| Crystal | Space group | Case | Theory | Calculated band gap [eV] | expt. |
|---|---|---|---|---|---|
| (11-20) NbPtGe surface | P-6m2 | 10.8 Å film | PBEsol | 0.00 | bulk NbPtGe (Pnma): band gap = 0 eV (metallic, no gap) |